TaW2MoS8 (P-6m2) (-0.5% biaxial strain in the (0001) plane) was studied in PBE+D3(BJ), where its volume equals 17.5 Å³ per atom.
Within PBE+U, Co4MnCaO8 (F-43m) is found to have a net magnetic moment of 0.36 μB per atom.
Sn4S3Se2Te3 (Pm) (-1.2% [010] uniaxial strain) was studied in optB86b-vdW, where its theoretical band gap equals 0.00 eV.
ScTaO4 (P21/c) (-2.4% biaxial strain in the (001) plane) was studied in PBE, where its energy relative to the unstrained cell equals 13.24 meV/atom and its mean in-plane stress, positive in tension equals -7.038 GPa.
NaK2Cl3 (P3m1) (P3m1 ordering, 33% unlike pairs) was studied in SevenNet-l3i5 (machine-learned potential), where its energy relative to the P-3m1 order with 33% unlike pairs equals 0.000 meV/atom.
RuCa2H6 (Fm-3m) was studied in PBE, where its Poisson's ratio (Hill average) equals 0.210, its longitudinal speed of sound in a polycrystal equals 5.824 km/s, its transverse speed of sound in a polycrystal equals 3.527 km/s and its elastic Debye temperature equals 530.9 K.
AlFeO3 (R32) was studied in rigid-ion Morse (force field) (remark: not the ground state), where its volume equals 8.9 Å³ per atom. Experimentally, AlFeO3 (Pna21) has a volume of 9.82 Å³/atom (30 K, diffraction).
Ni2Pd3VSiGe2 (Pm) (ε_biax = -2.4% in the (001) plane) was studied in PBEsol, where its longest distance from Pd to its first shell of neighbours equals 3.247 Å and its strain normal to the (001) plane equals 3.470 %.